r2SCAN run on cubic perovskite lead metagermanate finished: volume per atom = 11.3 Å^3/atom [experimental value: PbGeO3 (R-3): volume = 17.08 Å³/atom (293 K, diffraction)]
HSE06 run on beta-nickelous hydroxide finished: volume per atom = 8.0 Å^3/atom [experimental value: volume = 7.80 Å³/atom (293 K, diffraction)]
r2SCAN run on Ti₃CdC₂ (titanium cadmium carbide) (No. 194) finished: volume per atom = 13.3 Å^3/atom
r²SCAN+U run on RbNaCoO₃ (rubidium sodium cobalt oxide) (No. 11) finished: volume per atom = 16.5 Å^3/atom